Simulation summary

10H-SiC [P3m1], +1% biaxial strain in the (10-10) plane
functional: r2SCAN meta-GGA
volume: 10.5 Å³ per atom
observed: unstrained SiC (P3m1): volume = 10.34 Å³/atom (diffraction)

Zn₂HgAsI₃ [Pm, No. 6], (010) in-plane biaxial strain of +2.4%
functional: DFT-LDA
E_strained − E_unstrained: 4.619 meV per atom
average of the two in-plane principal stresses (tension taken as positive): 0.923 GPa

MgZn₂In₂O₆ [R3m, No. 160]
functional: HSE06 hybrid DFT
calculated bandgap: 2.25 eV

ScCuOTe [P4/nmm, No. 129]
functional: DFT (PBEsol)
bulk modulus K: 91 GPa

SrCaSc₂P₂O₂ [Pm, No. 6]
functional: PBEsol0+SOC
calculated bandgap: 2.94 eV

Ga₃AlN₃Sb [Amm2, No. 38]
functional: SCAN
DOS within ~0.2 eV of E_F: 0.153 states/eV per atom

CdSc₂ZrO [P4/mmm, No. 123]
functional: HSE06 hybrid DFT
calculated bandgap: 0.00 eV

Sc6O [P-31m]
functional: r2SCAN-L
calculated bandgap: 0.00 eV